Calculated properties

crystal & space group & case & functional & remark & result & measured \\
\hline
Sn4Ge2Se3Te3 & P2/m & at 4 GPa & DFT (PBEsol) & - & V/N 25 A^3/atom & - \\
zinc blende CdTe & No. 216 & +0.8% uniaxial strain along [001] & DFT (PBE) & without LO-TO splitting & highest Γ-point phonon frequency 131 cm^-1 & unstrained CdTe (F-43m): highest zone-centre phonon 141 cm⁻¹ (Raman scattering) \\